DFT results

We ran MS-B86bl on ZrSnTe10 (Amm2) (4 GPa) and found that its electronic density of states near the Fermi level (within about 0.4 eV) is 0.374 states/eV per atom. We ran r2SCAN on Co6NiPd (Pm) (Pm-type order, 56% pairs of dissimilar atoms) and found that its net spin moment is 1.5 μB/atom. When MgCu2SiS4 (Pmn21) (-0.75% biaxial strain in the (100) plane) is calculated with HSE06, the a-axis length is 7.613 Å, the unit-cell edge length b is 6.416 Å, the cell parameter along the c axis is 6.148 Å, the density is 3.403 g cm⁻³, the average nearest-neighbor distance is 2.211 Å and the shortest Mg–neighbor distance in the first coordination shell is 2.425 Å. In the lab, MgCu2SiS4 (Pmn21) shows a = 7.563, b = 6.448, c = 6.179 Å (single crystal, single-crystal X-ray diffraction, on the paper's own axes). In the lab, unstrained MgCu2SiS4 (orthorhombic, Pmn21) shows a density of 3.392 g/cm³ (from X-ray cell). When Ba5In (P4/mmm) (+1% [100] uniaxial strain) is calculated with PET-OMat-S (machine-learned potential), the strain energy is 0.317 meV atom⁻¹ and the longitudinal stress in uniaxial tension (+) or compression (−) is 0.177 GPa. We ran PBEsol on Al3BN3Sb (Amm2) and found that its ΔH_f is -0.6 eV/atom. When B4 magnesium sulfide (input structure: wurtzite (B4)) is calculated with DD-r²SCANH, the theoretical band gap is 5.7 eV. When Pb2CdSnS4 (P4mm) is calculated with r2SCAN, the mean atomic volume is 25 Å3/atom. We ran PET-OMat-S (machine-learned potential) on V3W2 (C2/m) and found that its G_VRH is 53.50 GPa, its Hill-averaged Young's modulus is 148.4 GPa, its Poisson's ratio ν_H in the Hill approximation is 0.387, its longitudinal sound velocity v_l (polycrystalline) is 4.936 km/s, its polycrystalline shear wave velocity is 2.120 km/s and its Debye temperature from elastic wave velocities is 292.3 K. We ran HSE06 on Mg2In2O5 (P63/mmc) and found that its effective mass of electrons is 0.29 mₑ. We ran r²SCAN+D3(BJ) on C6H4S4 (P-1) and found that its mean atomic volume is 14 Å3/atom. Measurements on it find a volume of 14.46 Å³/atom (100 K, diffraction). When Mg7S5SeTe (R3m) is calculated with r2SCAN, the mean atomic volume is 24 Å3/atom. When Ga3SbN2As2 (Pm) is calculated with PBEsol, the electronic density of states near the Fermi level (within about 0.2 eV) is 0.095 states/eV per atom. We ran PBEsol on KGaBr6 (P1) and found that its incompressibility is 5 GPa. When Ti (titanium) (R-3m) (-1.6% [1-100] uniaxial strain) is calculated with AM05, the electronic density of states near the Fermi level (within about 0.2 eV) is 1.276 states/eV per atom and the mean Fermi velocity ⟨v_F⟩ is 2.668 10⁵ m/s. When Ti5Mn4Co (P4/mmm) is calculated with PBEsol, the ΔH_f is -0.3 eV/atom. We ran PBEsol on AlPTe2Se2 (P1) (remark: without LO-TO splitting) and found that its maximum zone-center phonon frequency (no LO-TO splitting) is 388 1/cm.